{"compound": "pyrite-type rhodium ditelluride", "system": "compare: structure", "method": "DFT (LDA)", "volume in LDA [Å³ per atom]": 21.71, "formation energy in LDA [eV per atom]": -0.443, "experiment": "volume 22.27 Å³/atom (diffraction)"}
{"compound": "Sr4RhSn2O10", "space_group": "P21/c", "method": "DFT-r2SCAN", "density [g/cm³]": 6.12, "energy above competing phases [meV/atom]": 26, "cohesive energy [eV/atom]": 5.14}